Calculated properties

tetragonal scheelite bismuth orthovanadate (+1.5% biaxial strain in the (110) plane) was studied in PBEsol, where its E_strained − E_unstrained equals 3.622 meV atom⁻¹ and its average in-plane normal stress (+ tensile, − compressive) equals 3.020 GPa. cuprous selenide in C2/m, monoclinic was studied in TASK, where its mean density of states in a window of roughly ±0.2 eV centred on EF equals 0.117 states/eV per atom. When unstrained Y2O2S (P-3m1) is measured, the band gap is 4.7 eV. Within r2SCAN, yttrium oxide sulfide in P-3m1, trigonal (on the lattice of Bi2O2S) is found to have a theoretical VBM–CBM gap of 3.16 eV. In the lab, InS (Pnnm) shows a smallest direct gap of 2.58 eV (orthorhombic, single crystal, 10 K, optical absorption). Within r2SCANh, indium(II) sulfide in Pnnm, orthorhombic (remark: doubtful: the result may owe much to the strain of another method's geometry) is found to have a theoretical direct gap Eg,dir of 2.662 eV.